HSE predicts that CsNiH [Cmcm, no. 63] has an arithmetic mean of the Voigt and Reuss shear moduli of 6.53 GPa, an E_VRH of 17.48 GPa, a Poisson's ratio νH in the Hill approximation of 0.339, a vL (polycrystal) of 2.430 km/s, a transverse wave speed cT in a polycrystalline solid of 1.201 km/s and an elastic Debye temperature θD of 140.0 K. HISS+SOC gives Ba2Ag2SeTeH2 [P4mm, no. 99] a C13 of 30.20 GPa, a C33 of 39.33 GPa, a C44 of 28.88 GPa, a Poisson's ratio νH in the Hill approximation of 0.268, a vL (polycrystal) of 3.310 km/s and a transverse wave speed cT in a polycrystalline solid of 1.864 km/s. PET-OMat-S+D3(BJ) (machine-learned potential) gives LiYCl4 [C2/m, no. 12] (ε_[010] = +1%, uniaxial) an elastic strain energy of 0.372 meV per atom and a uniaxial normal stress (compression negative) of 0.491 GPa. r2SCAN+D3(BJ) predicts that α-arsenic tritelluride (ε_[001] = -4.5%, uniaxial) has a volume per atom of 28 Å³/atom. When unstrained As2Te3 (C2/m) is measured, the volume is 28.35 Å³/atom (300 K, diffraction). PET-OMat-S (machine-learned potential) gives Ba2Ru2RhAuB4 [C222, no. 21] (remark: without LO-TO splitting) a highest phonon wavenumber at q = 0 (without LO–TO splitting) of 666 cm^-1. r²SCAN gives K3TaSeTe3 [R3m, no. 160] a theoretical lowest direct bandgap of 1.616 eV. PET-MAD-S 1.6 (machine-learned potential) predicts that ordered Sc0.25In0.5Al0.25N [R-3m, no. 166] has a lowest Γ-point phonon frequency excluding acoustic modes (imaginary reported as negative) of 98.24 cm^-1. LAK predicts that ordered Cd0.25Hg0.75Te [I-42m, no. 121] (+6.75% shear, axes [001] and [110]) (remark: doubtful: the gap is so narrow that the bands may be crossed or inverted) has a theoretical lowest direct bandgap of 0.121 eV. GGA-PBEsol gives TaWRu4Ir2 [C2/m] (remark: without LO-TO splitting) a highest phonon wavenumber at q = 0 (without LO–TO splitting) of 254 cm^-1. HSE predicts that Ti3MoW2Ge2Si [Amm2, no. 38] has a volume per atom of 15 Å³/atom. MS2 gives Ca2PdSe [R-3m, no. 166] (remark: doubtful: it includes the strain energy of another functional's geometry) a formation enthalpy of -1.1 eV atom⁻¹. HSE predicts that CoNiAgIr [Pmm2, no. 25] (constrained to the CoNiAgCu lattice) has a net magnetization of 1.0 μB/atom. PET-OMat-S (machine-learned potential) predicts that CoCuSn2 [P-3m1, no. 164] has a C44 of 51.63 GPa, a Poisson's ratio νH in the Hill approximation of 0.336, a vL (polycrystal) of 4.158 km/s, a transverse wave speed cT in a polycrystalline solid of 2.065 km/s and an elastic Debye temperature θD of 262.8 K. PET-OMAD-S (machine-learned potential) predicts that In7P6Sb [R3m, no. 160] (+4.5% shear, axes [1-100] and [11-20]) has a lowest Γ-point phonon frequency excluding acoustic modes (imaginary reported as negative) of 25.08 cm^-1. HSE predicts that Lu2Sc4TaO12 [P1, no. 1] has a theoretical E_gap of 0.0 eV. r2SCAN-L predicts that Cs2NaAsBr5Cl [I4mm, no. 107] (remark: doubtful) has a hole eff. mass (directional harmonic avg.) of 1.989 m_0.